crystal	space group	case	experiment	theory	remark	result
tetragonal CuAg2Sn	I4/mmm	-	-	optB88-vdW	-	formation energy 0.1 eV/atom
tetragonal Ra2SrHf2O7	I4/mmm	-	-	PBEsol	-	volume 16 Å³/atom
CdO	F-43m	-	CdO (Fm-3m): density = 8.11 g/cm³ (crystalline)	PBEsol	-	density 6.555 g/cm³; mean distance to the nearest neighbour 2.194 Å; lattice constant a 5.067 Å; mean distance from the Cd site to its 4 nearest neighbours 2.194 Å
trigonal Zn5Hg3S8	P3m1	-	-	AM05	doubtful: it includes the strain energy of another functional's geometry	formation energy -0.5 eV/atom
scrutinyite (PbO2)	-	-	formation enthalpy = -265.77 kJ/mol (α, orthorhombic, 298 K)	PBEsol	-	formation energy -0.9 eV/atom
trigonal Sc3GaAl2N6	P3m1	on the lattice of In3GaAl2N6	-	PBEsol	without LO-TO splitting	highest zone-center phonon frequency 722 cm-1
monoclinic AsOF	Cc	-	-	PBEsol+D3(BJ)	-	volume 15 Å³/atom
tetragonal Ag2GaBO4	I-4	-	-	LDA	-	formation energy -1.6 eV/atom
monoclinic Ca2ZnO3	P2_1/m	-	-	HSE06	-	mean electron effective mass 0.37 m_e
tetragonal NiGe	P4/nmm	-3% biaxial strain in the (110) plane	unstrained NiGe (Pnma): volume = 13.40 Å³/atom (diffraction)	HSE06	-	volume 12 Å³/atom
tetragonal TiZrW2Si2	I4mm	-	-	r²SCAN	-	calculated band gap 0.0 eV
rhombohedral Si2Cl	R-3m	-	-	r2SCAN+rVV10	-	lowest optical phonon at the zone centre (negative if imaginary) 72.41 cm⁻¹; mean lattice thermal conductivity at 300 K 11.40 W/(m K); lattice thermal conductivity across the c axis at 300 K 16.57 W/(m K); mean lattice thermal conductivity at 300 K with a single isotope of each element 11.79 W/(m K)
monoclinic Ca2Ti2SnSiO10	C2	+2.25% biaxial strain in the (010) plane, other dimensions held	-	rigid-ion Morse (force field)	without LO-TO splitting	highest zone-center phonon frequency 904 cm-1
tetragonal PtSeO4	I-4	on the lattice of PtSO4	-	r²SCAN	doubtful: two programs disagree under PBEsol	mean distance from the Se site to its 4 nearest neighbours 1.674 Å
cubic VRh3	Pm-3m	+1.5% uniaxial strain along [111], other dimensions held	-	HSE06	-	density of states within about 0.2 eV of the Fermi level 0.392 states/eV per atom; mean Fermi velocity 6.397 10⁵ m/s; energy relative to the unstrained cell 5.283 meV/atom; uniaxial stress, positive in tension 8.365 GPa
trigonal CGe7	P3m1	-	-	r²SCAN	-	density of states within about 0.2 eV of the Fermi level 0.058 states/eV per atom
TiPd	P4/nmm	-	-	PBEsol	without LO-TO splitting	highest zone-center phonon frequency 273 cm-1
trigonal Hf3TaP4	P3m1	-	-	rev-vdW-DF2	-	volume 17 Å³/atom
4Ha-TaSe2	-	-2% biaxial strain in the (0001) plane	-	r2SCAN+D3(BJ)	-	lowest optical phonon at the zone centre (negative if imaginary) 14.72 cm⁻¹
trigonal Mg2Zn2S3Te	P3m1	at 2 GPa	-	HSE06	-	lowest optical phonon at the zone centre (negative if imaginary) 37.65 cm⁻¹
tetragonal LiGaSnS4	I-4	-	-	r²SCAN	-	density 3.274 g/cm³; mean distance to the nearest neighbour 2.325 Å; lattice constant a 5.680 Å; lattice constant c 10.18 Å; mean distance from the Li site to its 4 nearest neighbours 2.456 Å
LaAuAl	Imm2	on the lattice of LaZnAl	-	LAK	-	density of states within about 0.4 eV of the Fermi level 0.540 states/eV per atom
orthorhombic MgRuGa	Pmmm	+2.4% biaxial strain in the (100) plane	-	PBEsol	-	lowest optical phonon at the zone centre (negative if imaginary) 137.2 cm⁻¹
orthorhombic LaLu3O6	Pmn2_1	-	-	PBEsol	-	volume 13 Å³/atom